Computed values

- InAl2As3 (Imm2), -2.4% biaxial strain in the (001) plane: GGA-PBEsol lowest ω_opt(Γ) (< 0 if imaginary) 60.48 cm⁻¹, average lattice thermal conductivity at 300 K 18.81 W/(m K), isotropic average of the lattice thermal conductivity tensor at 300 K in the absence of isotopic disorder 18.83 W/(m K)
- ScGa2 (P6/mmm): PET-OMAD-S (machine-learned potential) mean atomic volume 17.1 Å3/atom; vs experiment: ScGa2 (Imma): volume = 18.06 Å³/atom (diffraction)
- InCu2Sn4 (R-3m), -2% biaxial strain in the (11-20) plane: optB86b-vdW density of states within about 0.2 eV of the Fermi energy 0.388 states/eV per atom
- cubic Cu3AsS4 (P-43m, #215): HSE12 (remark: doubtful) calculated minimum direct band gap 1.302 eV; vs experiment: Cu3AsS4 (Pmn21): smallest direct gap = 1.44 eV (optical and photocurrent spectra)